DFT results

compound	space group	case	functional	remark	result	experiment
AuAsO4	I-4	-	DFT (r2SCAN)	-	lattice parameter a 6.035 Å; cell length c 4.471 Å	-
Ba4PdRh7Cd4	Cm	-	DFT (r2SCAN)	-	mean Pd–neighbor distance (10 nearest neighbors) 3.050 Å; mean Rh–neighbor distance (10 nearest neighbors) 3.026 Å	-
WMoS3Se	Cm	2D sheet, 3 layers	EV93	doubtful	E_vac − E_VBM 5.32 eV	-
Cu4ZrS4 (001) surface	I-42m	5.3 Å film	DFT (PBEsol)	-	calculated direct band gap 1.785 eV	-
VNi6Ge6	P6/mmm	-	DFT (r2SCAN)	-	net magnetization 0.18 μB per atom	-
BaScSn	P4/nmm	-	DFT (PBEsol)	-	E_form -0.62 eV per atom	-
Ba2Mn3As2O2	I4/mmm	-	hybrid DFT (HSE06)	not the ground state	net magnetization 1.44 μB per atom	-
Sr2AlGeP	P21/m	-	DFT (LDA)	doubtful: the gap is so narrow that the bands may be inverted	orientationally averaged effective hole mass (harmonic average) 0.167 m_0	-
CaCoNiGe2	I-4m2	-	DFT (PBEsol)	-	lowest optical phonon frequency at Γ (imaginary shown as negative) 125.2 cm^-1	-
In4AlAs3Sb2 (11-20) surface	R3m	8.7 Å film	optPBE-vdW	-	electron affinity 4.13 eV	-
Sc2HfNiCu2Al3	Amm2	-	mBEEF	-	near-Fermi-level density of states (DOS, window half-width ≈ 0.2 eV) 0.486 states/eV per atom	-
RbMgRhCl6	P312	-	r2SCAN+D3(BJ)-ATM+SOC	doubtful	electron effective mass 6.02 m_0	-
V3S2	-	Ti substituting for V (13-fold site) in a sheet, 16.7% Ti	r2SCAN+rVV10	doubtful	work function 4.32 eV	-
Ru3Pt4NiAl4	Cm	-	DFT (r2SCAN)	-	near-Fermi-level density of states (DOS, window half-width ≈ 0.4 eV) 0.685 states/eV per atom	-
LaCoNiAs2 (100) surface	I-4m2	4.1 Å film	SevenNet-0 (machine-learned potential)	-	surface energy γ 0.80 J/m2	-
Rb2NaIrBr6	P-3m1	-	PET-OMAD-S+D3(BJ) (machine-learned potential)	-	shear modulus (VRH average) 4.58 GPa; Hill-averaged Young's modulus 12.27 GPa; elastic stiffness constant C11 37.96 GPa; elastic stiffness constant C12 11.23 GPa; elastic stiffness constant C13 3.17 GPa; elastic stiffness constant C33 16.24 GPa	-
HfNbS2Te2	P2/m	sheet, 1 layer	r2SCAN+D3(BJ)	-	E_form -1.04 eV per atom	-
mcbirneyite (copper(II) orthovanadate)	-	-	HISS	-	calculated largest energy gap near the Fermi level 3.795 eV; calculated HOMO-LUMO gap 3.795 eV; maximum local spin moment 0.800 μ_B	band gap 2.18 eV (powder, diffuse reflectance)
NbPtGe (11-20) surface	P-6m2	12.9 Å film	MS-PBEl	doubtful	near-Fermi-level density of states (DOS, window half-width ≈ 0.2 eV) 0.639 states/eV per atom	-
InAl3P2Sb2	R3m	Sn on the Sb site (next to 4 Al), 1 in 8	r2SCAN+D3(BJ)	doubtful: the moment doesn't fit the electron count, so bands are partly filled on this k-mesh	total spin moment ms of the cell 0.556 μ_B; maximum local spin moment 0.095 μ_B	-
Cs2AgCuO4 (010) surface	Amm2	13.0 Å film	DFT (LDA)	-	E_vac − E_VBM 3.79 eV	-
Pt3Pd (0001) surface	P63/mmc	9.3 Å film	DFT (r2SCAN)	doubtful	near-Fermi-level density of states (DOS, window half-width ≈ 0.2 eV) 1.695 states/eV per atom	-
Au4InPbSb2	Fmmm	-	WC	-	near-Fermi-level density of states (DOS, window half-width ≈ 0.4 eV) 0.436 states/eV per atom	-
ZrTi4Co	P4/mmm	-	MACE-MPA-0 (machine-learned potential)	-	E_form -0.12 eV per atom	-
CaPdBi (100) surface	Pnma	14.8 Å film	r2SCAN+SOC	-	near-Fermi-level density of states (DOS, window half-width ≈ 0.2 eV) 0.400 states/eV per atom	-
CaYPt4Sn2	P-6m2	neutral Sn-site vacancy, 32-atom cell	HSE12s	-	near-Fermi-level density of states (DOS, window half-width ≈ 0.4 eV) 0.404 states/eV per atom	-
La4Y4Sc (100) surface	I4/mmm	10.6 Å film	DFT (PBEsol)	-	work function 3.02 eV	-
ZnGa2SSe3	P1	neutral native Ga interstitial, 35-atom cell, from the pure elements	vdW-DF	doubtful: it includes the strain energy of another functional's geometry	energy of formation 3.06 eV	-
Al2NP (110) surface	Pmc21	12.0 Å film	r2SCAN+D3(BJ)-ATM	-	electron affinity 3.47 eV	-
WHg2TlF6 (001) surface	Immm	9.7 Å film	rev-vdW-DF2	-	near-Fermi-level density of states (DOS, window half-width ≈ 0.2 eV) 1.564 states/eV per atom	-
TaVSi	P4/nmm	(100) surface, 8.8 Å film	MS0	-	near-Fermi-level density of states (DOS, window half-width ≈ 0.2 eV) 0.647 states/eV per atom	-
InGa2PAs2	P3m1	neutral In-site vacancy (site 1 of 2), 36-atom cell, from the pure elements	DFT (LDA)	doubtful: it includes the strain energy of another functional's geometry	energy of formation 2.31 eV	-